Calculated properties

Task: estimate the PBE+D3(BJ) result for Zr4S7Se (Pm).
Answer: E_f -1.62 eV per atom

Task: estimate the DFT (PBEsol) result for NaLiW2O4 (C2/m) (+4.5% uniaxial strain along [010], other dimensions held).
Answer: density of states N(E) averaged over approximately EF ± 0.2 eV 0.162 states/eV per atom and tension-positive uniaxial stress 15.97 GPa

Task: estimate the DFT (PBEsol) result for a two-dimensional crystal of WS2 (uniaxial strain εyy = +2%, y in-plane and ⊥ shortest lattice vector).
Answer: electron affinity 3.91 eV

Q: What does GFN1-xTB (tight binding) give for Ge3Si5 (Amm2) (+1.5% equibiaxial strain in (001))?
A: The theoretical Eg is 0.21 eV.

Q: What does PET-OMAD-S (machine-learned potential) give for BAlNP (R3m)?
A: The volume per atom is 11.4 A^3/atom.

Q: What does DFT (LDA) give for CaSi6 (Cmcm)?
A: The density of states N(E) averaged over approximately EF ± 0.4 eV is 0.254 states/eV per atom.

Q: What does DFT (PBEsol) give for ZnPdP4 (Pc) (uniaxially strained by -2% along [001])?
A: The volume per atom is 16.5 A^3/atom.

Task: estimate the DFT (LDA) result for Mo3Ti2NbN6 (P3m1).
Answer: density of states N(E) averaged over approximately EF ± 0.4 eV 0.536 states/eV per atom

Q: What does MACE-MPA-0 (machine-learned potential) give for FeNi (R-3m)?
A: The total energy with respect to the P-6m2 structure is 0.63 meV/atom.

Q: What does rVV10 give for hexagonal GeSb4Te7 ((0001) biaxial strain, ε∥ = -2.4%, ε⊥ = 0)?
A: The average nearest-neighbor distance is 3.036 Å, the shortest Sb–neighbor distance in the first coordination shell is 3.024 Å and the first-shell Sb bond distance (max.) is 3.206 Å.

Q: What does DFT (LDA) give for Si5Ge3Sn2 (R3m)?
A: The density of states N(E) averaged over approximately EF ± 0.2 eV is 0.038 states/eV per atom.

Q: What does PBE+SOC give for SnSiC2 (P-4m2)?
A: The theoretical direct gap Eg,dir is 2.040 eV.

Task: estimate the DFT (PBE) result for TiSiO4 (Cmmm) (-1.6% equibiaxial strain in (010)) (remark: without LO-TO splitting).
Answer: highest-frequency Γ mode without LO–TO splitting 856 1/cm

Q: What does HSEsol give for SbAsTa2O8 (P1)?
A: The theoretical direct gap Eg,dir is 3.638 eV.

Q: What does revPBE give for Ta3Nb2C5 (R3m)?
A: The theoretical Eg is 0.00 eV.

Task: estimate the PET-OMAD-S (machine-learned potential) result for AuPb3Ag3Sb (Pmm2).
Answer: volume per atom 23.3 A^3/atom

Task: estimate the MACE-MPA-0 (machine-learned potential) result for CoNiO2 (R-3m) (+0.75% equibiaxial strain in (0001)).
Answer: strain-induced change in total energy 0.806 meV/atom and average in-plane stress (tensile positive) 1.578 GPa

Q: What does DFT (PBE) give for La2O3 (P6/mmm) (P321 starting geometry)?
A: The wavenumber of the lowest-lying optical phonon at the Brillouin zone centre (negative if imaginary) is 61.72 1/cm and the direction-averaged optical dielectric constant is 3.674.
When La2O3 (P-3m1) is measured, the electronic permittivity is 4 (from refractive index squared).

Q: What does DFT (PBEsol) give for MgSiSb2 (Pna21)?
A: The volume per atom is 30.1 A^3/atom.

Q: What does DFT (PBEsol) give for half-Heusler YNiBi (F-43m)?
A: The volume per atom is 21.7 A^3/atom.

Task: estimate the RPBE result for zinc-blende InP (F-43m) (+3% equibiaxial strain in (001)) (remark: without LO-TO splitting).
Answer: highest-frequency Γ mode without LO–TO splitting 263 1/cm
In experiments on unstrained InP (zincblende, F-43m), the highest zone-centre phonon is 308.2 cm⁻¹ (4.2 K, quoted from earlier work).

Task: estimate the HSE06@PBE result for CdYCsSe3 (Cmcm).
Answer: theoretical Eg 3.07 eV
In experiments on it, the optical gap is 2.54 eV (for light along the 11.1 Å axis, at an unstated temperature, by optical absorption, on a single crystal).

Task: estimate the hybrid DFT (HSE06) result for tetragonal YOCl (P4/nmm) (under +2.25% shear between [001] and [100]).
Answer: theoretical Eg 6.54 eV

Task: estimate the PET-OMat-S (machine-learned potential) result for NiAs-type NiS (+2.4% equibiaxial strain in (11-20)) (remark: without LO-TO splitting).
Answer: highest-frequency Γ mode without LO–TO splitting 276 1/cm
Experiment gives unstrained NiS (R3m) a highest zone-centre phonon of 370 cm⁻¹ (Raman).

Q: What does DFT (PBE) give for Ti2TaNb3N6 (Cm)?
A: The a is 13.48 Å, the lattice parameter b is 3.079 Å, the lattice parameter c is 6.192 Å, the mass density is 8.484 g cm⁻³, the average nearest-neighbor distance is 2.146 Å and the lattice parameter β (conventional cell) is 103.1 °.

Q: What does PBE+D3(BJ) give for Ag2H2PCl (Pm)?
A: The a is 3.749 Å, the lattice parameter b is 4.584 Å, the lattice parameter c is 6.214 Å, the mass density is 4.513 g cm⁻³, the average nearest-neighbor distance is 1.679 Å and the lattice parameter β (conventional cell) is 101.7 °.

Q: What does DFT (PBE) give for GaCoDy (Pnma) (remark: 4f levels left out)?
A: The theoretical band gap on the k-point mesh, which may exceed the true gap (0 if below 0.1 eV) is 0.00 eV.

Q: What does PET-OMAD-S (machine-learned potential) give for 3C-SiC (uniaxially strained by -0.5% along [001])?
A: The wavenumber of the lowest-lying optical phonon at the Brillouin zone centre (negative if imaginary) is 782.6 1/cm.

Q: What does DFT (PBE) give for Co6WTa (P-6m2)?
A: The density of states N(E) averaged over approximately EF ± 0.2 eV is 0.941 states/eV per atom.

Q: What does DFT (PBE) give for TaCo2Ag (P4/mmm) (remark: without LO-TO splitting)?
A: The highest-frequency Γ mode without LO–TO splitting is 252 1/cm.

Q: What does GW (G0W0 from PBE) give for wurtzite GaN (P6_3mc) (uniaxially strained by -2% along [0001])?
A: The theoretical direct gap Eg,dir is 3.183 eV.
As measured, unstrained GaN (2H, P63mc) has a band gap of 3.4 eV.

Task: estimate the DFT (PBE) result for ZnMg3O4 (Cmmm).
Answer: first-shell Zn bond distance (max.) 2.162 Å